Calculated properties

When Ga3Al3N5P (P3m1) is calculated with PET-MAD-S 1.6 (machine-learned potential), the heat of formation is -0.89 eV atom⁻¹.
When Be5 Cd1 Se6 (P3m1, trigonal) is calculated with PET-OMAD-S (machine-learned potential), the heat of formation is -0.70 eV atom⁻¹.
When AgTlSe2 (P3m1) is calculated with PET-OMat-S (machine-learned potential), the heat of formation is -0.16 eV atom⁻¹.
We ran PBE+D3(BJ) on Tl3Ga3Se5Te (Cm) and found that its heat of formation is -0.32 eV atom⁻¹.
As measured, Al1 Co2 Fe1 (alloy, Pm-3m) has a formation enthalpy of -90 kJ/mol (298 K, high-temperature direct synthesis calorimetry). We ran DFT (PBEsol) on Al1 Co2 Fe1 (Fm-3m, cubic) and found that its heat of formation is -0.35 eV atom⁻¹.
We ran DFT (PBEsol) on Al1 As2 P1 Zn3 (P-6m2, hexagonal) and found that its heat of formation is -0.02 eV atom⁻¹.
When Mn2VPO7 (Cm) is calculated with PBE+U, the heat of formation is -2.46 eV atom⁻¹.
We ran DFT (r2SCAN) on Al1 La2 Pt1 Si2 (Imm2, orthorhombic) (remark: doubtful: it includes the strain energy of another functional's geometry) and found that its heat of formation is -1.00 eV atom⁻¹.
We ran PBE+D3(BJ) on Sn1 Te4 V1 (P-3m1, trigonal) and found that its heat of formation is -0.15 eV atom⁻¹.
When Hf2 K1 La1 O6 (Amm2, orthorhombic) is calculated with DFT (PBEsol), the heat of formation is -3.30 eV atom⁻¹.
We ran PBE+U on Rb2CrSn3O9 (P63/mmc) and found that its heat of formation is -1.92 eV atom⁻¹.
When Hf1 Mo1 S5 (Pm, monoclinic) is calculated with PET-OMAD-S (machine-learned potential), the heat of formation is -0.63 eV atom⁻¹.
We ran PET-MAD-S 1.6 (machine-learned potential) on Mg5 S4 Se1 (R3m, rhombohedral) and found that its heat of formation is -1.63 eV atom⁻¹.
We ran PET-OMat-S (machine-learned potential) on N3 Ta2 Zr1 (P-6, hexagonal) and found that its heat of formation is -1.35 eV atom⁻¹.
We ran DFT (LDA) on InGaSeTe (P3m1) (remark: doubtful: it includes the strain energy of another functional's geometry) and found that its heat of formation is -0.37 eV atom⁻¹.
We ran PET-OMAD-S+D3(BJ) (machine-learned potential) on Hf3 S1 Se5 (P3m1, trigonal) and found that its heat of formation is -1.37 eV atom⁻¹.
We ran DFT (LDA) on As1 Ga1 In2 Sb2 (P3m1, trigonal) and found that its heat of formation is -0.14 eV atom⁻¹.
We ran LAK on Al4 As1 N3 (Cm, monoclinic) (remark: doubtful: it includes the strain energy of another functional's geometry) and found that its heat of formation is -0.92 eV atom⁻¹.
As measured, AlSb (F-43m) has a formation enthalpy of -50.2 kJ/mol. When AlSb (F-43m) is calculated with r²SCAN+D3(BJ), the heat of formation is -0.24 eV atom⁻¹.
We ran DFT (PBEsol) on Au3 Cu3 Sb1 Sn5 (P3m1, trigonal) and found that its heat of formation is -0.14 eV atom⁻¹.
When Li7 O6 Zr1 (R3, rhombohedral) is calculated with DFT (PBEsol), the heat of formation is -2.13 eV atom⁻¹.
When Ta3W2C5 (C2/m) is calculated with rev-vdW-DF2 (remark: doubtful: it includes the strain energy of another functional's geometry), the heat of formation is -0.33 eV atom⁻¹.
When PbSi3C2Ge2 (P3m1) is calculated with DFT (PBE) (remark: doubtful: it includes the strain energy of another functional's geometry), the heat of formation is 0.23 eV atom⁻¹.
We ran r²SCAN+rVV10 on SnSSe (P3m1) (remark: doubtful: it includes the strain energy of another functional's geometry) and found that its heat of formation is -0.51 eV atom⁻¹.